| Compound | Symmetry | System | Method | Remark | Result | experiment |
|---|---|---|---|---|---|---|
| CaHgSe2 | R-3m | - | DFT (PBEsol) | doubtful | mean high-frequency relative permittivity 10.22; polarization-averaged long-wavelength refractive index 3.197 | - |
| As2Cd | Pna21 | - | HSE06 hybrid DFT | - | calculated bandgap energy 1.6 eV | As2Cd (I4122): band gap 1.0 eV (approximate value, crystalline) |
| Al2As3Ga | R3 | on the lattice of Al2GaP3 | DD-RSH-CAM | - | calculated bandgap energy 2.1 eV | - |
| Br6KSn2Tl | R3 | - | DFT (PBEsol) | - | longitudinal sound speed in the polycrystalline material 2.357 km/s; transverse elastic wave velocity in the polycrystal 0.987 km/s; elastic Debye temperature θD 100.5 K | - |
| N3RuW2 | Cm | - | HSE06 hybrid DFT | - | DOS within ~0.2 eV of EF 0.205 states/eV per atom | - |
| Co2Ge2Lu | I4/mmm | - | HISS | - | DOS within ~0.2 eV of EF 0.191 states/eV per atom | - |
| PSi | R-3m | at 3 GPa | HSE06+D3(BJ) | doubtful: the gap is so narrow that the bands may be crossed or inverted | calculated lowest direct bandgap 2.381 eV | PSi (Cmc21) at ambient pressure: band gap 1.71 eV |
| Mg2S3TeZn2 | R3m | - | LDA (VWN) | doubtful: the gap is so narrow that the bands may be crossed or inverted | calculated lowest direct bandgap 0.142 eV | - |
| Al3GaP6Sc2 | P31m | - | DFT-LDA | - | orientationally averaged effective hole mass (harmonic average) 3.196 m0 | - |
| CaMg2PAs | P3m1 | - | DFT-LDA | - | calculated lowest direct bandgap 2.062 eV | - |
| Ti5Zr | P-62m | - | HSE06 hybrid DFT | - | DOS within ~0.2 eV of EF 0.640 states/eV per atom | - |
| Ag2Br4Pb | C2/m | - | DFT-LDA | - | orientationally averaged effective hole mass (harmonic average) 1.623 m0 | - |
| CdTe | R3m | - | DFT-LDA | doubtful: it includes the strain energy of another functional's geometry | E_form -0.3 eV/atom | CdTe (zincblende, F-43m): formation enthalpy -22.1 kcal/mol |
| Ru2TaV3 | P4/mmm | - | DFT-LDA | - | DOS within ~0.2 eV of EF 1.133 states/eV per atom | - |
| B4P3Sb | Amm2 | - | r2SCAN meta-GGA | - | maximum first-shell bond length around boron 2.189 angstrom | - |
| Au2Cs2S3SeZr | P1 | - | DFT (PBEsol) | - | electron effective mass m* 0.28 m0 | - |
| Ag2Au2SSe | Pm | - | DFT (PBEsol) | doubtful: the gap is so narrow that the bands may be crossed or inverted | calculated bandgap energy 0.0 eV | - |
| CdO5Sn2 | Cmcm | - | DD-r²SCANH+SOC | - | calculated lowest direct bandgap 3.433 eV | - |
| CaGa3La2 | P4/mmm | -1.2% uniaxial strain along [001] | DFT (PBEsol) | - | calculated bandgap energy 0.0 eV | - |
| CaS2Sr | R-3m | +1% biaxial strain in the (10-10) plane | DFT (PBEsol) | - | cell volume per atom 25 A^3/atom | - |
| Al6CoCu2Ir2Ni | I4mm | - | HSE06 hybrid DFT | - | longitudinal sound speed in the polycrystalline material 6.045 km/s; transverse elastic wave velocity in the polycrystal 3.454 km/s; elastic Debye temperature θD 490.3 K | - |
| CoMo | Pm-3m | - | DFT-LDA | not the ground state; doubtful | average vF 2.669 10⁵ m/s | - |
| KPZn | P63/mmc | - | DFT-LDA | - | cell volume per atom 23 A^3/atom | volume 24.48 Å³/atom (diffraction) |
| BaSe3 | C2/m | - | r2SCAN meta-GGA | - | cell length a 10.51 angstrom; b lattice parameter 5.093 angstrom; c-axis lattice parameter 4.501 angstrom; D_calc 5.258 g/cm^3; avg. NN distance rNN 2.828 angstrom; β (conventional cell) 101.0 deg | BaSe3 (BaS3 type, P-421m): density 5.52 g/cm³ (X-ray powder diffraction) |